Calculated properties

r2SCAN gives CsHSe [P2_1/m] a ΔHf of -0.9 eV atom⁻¹. Experimentally, CsHSe (Pm-3m) has a formation enthalpy of -36.7 kcal/mol (298 K).
r2SCAN0 predicts that InGa4PSb4 [I-4] has a calculated smallest direct gap of 1.626 eV.
PBEsol gives In3GaAl2As6 [C222] (using the In3GaAl2Sb6 cell parameters) a calculated energy gap of 0.0 eV.
MACE-MPA-0 (machine-learned potential) predicts that WFeIr2 [P4/mmm] has a bulk modulus B0 of 313 GPa.
r2SCAN gives MoCo3Si4 [R3] (ε_biax = -3% in the (10-10) plane) a lattice parameter c of 7.777 Å, a mass density of 7.028 g cm⁻³, an average nearest-neighbor distance of 2.285 Å, a minimum first-shell distance around Mo of 2.371 Å, a maximum first-shell bond length around molybdenum of 2.822 Å and a strain component in the direction normal to (10-10) of 2.745 %.
HSE06 predicts that CuCd2AlTe4 [I-42m] has a ΔHf of -0.5 eV atom⁻¹.
PET-MAD-S 1.6 (machine-learned potential) predicts that BeGePSb [Cc] has a polycrystalline shear modulus in the Voigt-Reuss-Hill approximation of 47.43 GPa, an E_Hill of 115.6 GPa, a Poisson's ratio (Hill) of 0.218, a polycrystalline P-wave velocity of 5.341 km s⁻¹, a polycrystalline shear wave velocity of 3.206 km s⁻¹ and a θD from the mean sound velocity of 382.2 K.
PET-MAD-S 1.6 (machine-learned potential) predicts that Hf3Zr2TiCu6 [Cmm2] (remark: without LO-TO splitting) has a top zone-centre optical mode of 226 cm^-1.
HSE06 gives Sc6Ru3Pd2 [Immm] a calculated energy gap of 0.0 eV.
PET-OMAD-S (machine-learned potential) gives La2AgHg [Fm-3m] an atomic volume of 28 Å^3/atom.
r2SCAN gives Ca4TaNbO9 [P3c1] a calculated smallest direct gap of 4.585 eV.
PET-OMat-S+D3(BJ) (machine-learned potential) predicts that Br [C2/m] (at 4 GPa) has an atomic volume of 26 Å^3/atom. As measured, Br (Cmce) at ambient pressure has a volume of 32.25 Å³/atom (80 K, diffraction).
BEEF-vdW gives Fe3Si4 [C2/m] (magnetic ordering: ferromagnetic) (remark: doubtful) a ΔHf of -0.2 eV atom⁻¹.
PBEsol predicts that Cs2MnF6 [P-3m1] (-2% biaxial strain in the (0001) plane) has a lattice parameter along the a axis of 5.939 Å, a lattice parameter c of 5.099 Å, a mass density of 4.635 g cm⁻³, an average nearest-neighbor distance of 2.086 Å, a minimum first-shell distance around Cs of 3.020 Å and a maximum first-shell bond length around cesium of 3.212 Å. When unstrained Cs2MnF6 (K2PtCl6 type, Fm-3m) is measured, the density is 4.068 g/cm³ (X-ray density).
PBEsol predicts that CaAlNO [Pca2_1] has a hole eff. mass (directional harmonic avg.) of 1.585 m0.
HSE06 gives CuGa2AsS2 [I-4m2] a calculated smallest direct gap of 1.199 eV.